Within r2SCAN+rVV10, Zr₂CHF (P3m1) is found to have a ΔHf of -1.63 eV/atom.
Cs4O (I-43m) was studied in r²SCAN, where its ΔHf equals -0.69 eV/atom.
Co₂NiBe₃ (P3̄m1) was studied in r²SCAN, where its ΔHf equals -0.30 eV/atom.
Within r²SCAN, La4Lu (Immm) is found to have a ΔHf of 0.04 eV/atom.
BaZn3V2O8(OH)2 (R-3m) was studied in r²SCAN, where its ΔHf equals -2.18 eV/atom.
Within r²SCAN, Li₂CuVS₄ (P4̄2m) is found to have a ΔHf of -1.08 eV/atom.
Within r²SCAN, RaBaSn₂O₆ (Fm3̄m) is found to have a ΔHf of -2.41 eV/atom.
BaGa₂As₂O₇ (R3̄) was studied in r2SCAN+rVV10, where its ΔHf equals -2.05 eV/atom.
cristobalite-like germanium(IV) selenide (I4̄2d) was studied in r2SCAN+D4, where its ΔHf equals -0.31 eV/atom. In the lab, GeSe2 (P21/c) shows a formation enthalpy of -102 kJ/mol (by combustion calorimetry in fluorine).
Within r²SCAN, In₆WO₁₂ (R3̄) is found to have a ΔHf of -1.94 eV/atom.
Within HSE06, LiLaO(OH)₂ (P2₁) is found to have a ΔHf of -2.19 eV/atom.
Within r2SCAN+rVV10, InSeBr (Pmn21) is found to have a ΔHf of -0.79 eV/atom.